Crystal, Space group, System, Functional, Remark, Calculated bandgap [eV], measured
ZrSnS4, P2/m, "sheet, 1 layer", rev-vdW-DF2, -, 0.20, -
(11-20)-oriented Sr2PH surface, P3m1, 4.4 Å film, DFT-HSE06, -, 2.03, -
Sc3In2N5, Immm, -, r²SCAN+rVV10, -, 1.40, -
HfSSe, P2/m, "sheet, 4 layers", HSE06@PBE, -, 1.24, -
WSSe, P3m1, -, DFT-PBE, -, 0.54, "WSSe (P3m1): optical gap = 1.89 eV (film, 1 layer, 4 K, reflectance contrast and photoluminescence)"
WTa, Cmmm, -, DFT-PBE, -, 0.00, -
Nb2Cd3Sb2P2, Cmm2, -, DFT-r2SCAN, -, 0.00, -
(11-20)-oriented MgGeN2 surface, P3m1, 6.4 Å film, DFT-PBEsol, -, 1.06, "MgGeN2 (Pna21): band gap = 4.28 eV (film, optical transmittance)"
(100)-oriented OsRuAl4 surface, C2/m, 16.7 Å film, DFT-HSE06, -, 0.00, -
MoSeTe, P-3m1, "sheet, 1 layer", DFT (LDA), -, 1.33, -
Sn2Ge3CSi4, Cm, -, DFT-PBEsol, -, 0.00, -
hexagonal GaP, -, -, HSE06@PBE, -, 2.03, "GaP (P63mc): band gap = 2.19 eV (nanostructure, film, 10 K, photoluminescence excitation)"
Si3N4, -, "(0001) film, about 7 Å thick, with P for the outermost N", HSE06@PBE, -, 2.81, -
(001)-oriented Mg2Zn surface, C2/c, 12.4 Å film, DFT-PBEsol, -, 0.00, -
ordered RuGe0.5Si0.5, P21, -, DFT-HSE06, "doubtful: the step to a band edge, which was taken from another method's bands, may not hold here", 0.54, "RuGe0.5Si0.5 (alloy, P213): band gap = 0.2 eV (electrical transport)"
(010)-oriented ordered MgS0.6Se0.4 surface, Cm, 4.1 Å film, DFT-r2SCAN, -, 3.92, -
GaAlNP, P3m1, -, optB86b-vdW, -, 0.00, -
Be2AlGa3O8, Pm, -, DFT-PBE, -, 2.97, -
ordered Ge0.7Si0.3, Imm2, -, r²SCAN+rVV10, -, 0.65, -
rock-salt RbBr, -, -, DFT-HSE06, -, 5.42, band gap = 7.4 eV (rocksalt)
(110)-oriented TiCu2Al surface, P4mm, 8.3 Å film, DFT-PBE, -, 0.00, -
(10-10)-oriented IrCo3Ni2 surface, P-3m1, 4.4 Å film, DFT-PBEsol, -, 0.00, -
(110)-oriented Mn2CoNi surface, P4/mmm, 6.1 Å film, BLYP, -, 0.00, -
ZnO, -, -, DFT-PBEsol, -, 0.70, band gap = 3.2 eV (bulk)
(100)-oriented ordered Si0.5Ge0.5 surface, Iba2, "6.8 Å film, hydrogen-capped", rev-vdW-DF2, -, 0.61, "Si0.5Ge0.5 (alloy, amorphous): optical gap = 1.43 eV (film, hydrogenated a-Si,Ge:H, about 50 at.% Ge, magnetron sputtered, Tauc plot)"
(110)-oriented ZnTe surface, -, 17.5 Å film, DFT-PBEsol, -, 1.36, bulk ZnTe (F-43m): band gap = 2.26 eV
γ-CuI, F-43m, -, DFT-r2SCAN, -, 1.79, band gap = 3.12 eV
(11-20)-oriented wurtzite MgTe surface, P63mc, 9.1 Å film, DFT-PBEsol, -, 2.68, "bulk MgTe (β, wurtzite, P63mc): band gap = 3.49 eV (direct)"
WTeS, C2/m, "sheet, 2 layers", rev-vdW-DF2, -, 0.94, -
(100)-oriented Rh2CoNi2Al5 surface, C2/m, 17.6 Å film, PW91, -, 0.00, -
(11-20)-oriented 2H-AlP surface, -, 13.5 Å film, PBEsol+D3(BJ), -, 1.66, "bulk AlP (phase not stated): band gap = 2.5 eV (indirect, at low temperature)"
rock-salt LiI, -, -, HSE06@PBE, -, 5.29, band gap = 6.1 eV (NaCl structure)